Computed values

formula, space group, system, measured, functional, remark, highest zone-center phonon frequency [cm⁻¹]
trigonal CaGaGeH, "P3m1, no. 156", -, -, PET-OMAD-S (machine-learned potential), without LO-TO splitting, 1177
rhombohedral potassium metaniobate, "R3m, no. 160", at a pressure of 2 GPa, KNbO3 (R3m) at ambient pressure: highest zone-centre phonon = 600 cm⁻¹ (A1(TO) frequency), PBEsol, without LO-TO splitting, 567
LiF, Fm-3m, at 5 GPa, LiF (Fm-3m) at ambient pressure: highest zone-centre phonon = 305.2 cm⁻¹, PBEsol, without LO-TO splitting, 367
trigonal YScN2, "P3m1, no. 156", -, -, LDA, without LO-TO splitting, 565
antifluorite dilithium sulfide, -, -, "highest zone-centre phonon = 373 cm⁻¹ (powder, Raman spectroscopy)", SCAN, without LO-TO splitting, 394
NiAs-type SnCu, -, at a pressure of 4 GPa, -, vdW-DF-cx, without LO-TO splitting, 264
rhombohedral Ca2AsCl, "R-3m, no. 166", -, -, PBEsol, without LO-TO splitting, 237
ZrLi, Pm-3m, -, -, MACE-MPA-0 (machine-learned potential), without LO-TO splitting, 370
trigonal ordered Ga0.5Al0.5N, "P3m1, no. 156", -, -, PBEsol, without LO-TO splitting, 700
hexagonal LiBaAs, "P-6m2, no. 187", -, -, PBEsol, without LO-TO splitting, 363
NaCl-type magnesium selenide, -, -, -, PBEsol, without LO-TO splitting, 191
B4 zinc monoxide, -, -, "highest zone-centre phonon = 552 cm⁻¹ (the silent B1 mode, at 10 K, by inelastic neutron scattering, on a single crystal)", MACE-MPA-0 (machine-learned potential), without LO-TO splitting, 504
NaCl-type rubidium iodide, -, -, "RbI (Fm-3m): highest zone-centre phonon = 76 cm⁻¹ (film, far-infrared transmission)", PBEsol, without LO-TO splitting, 74
cubic Laves phase HfW2, -, -, -, PBEsol, without LO-TO splitting, 276
tetragonal HfNb2N3, "I4/mmm, no. 139", -, -, PBEsol, without LO-TO splitting, 608
tetragonal NiCu2Hg, "P4/mmm, no. 123", -, -, LDA, without LO-TO splitting, 232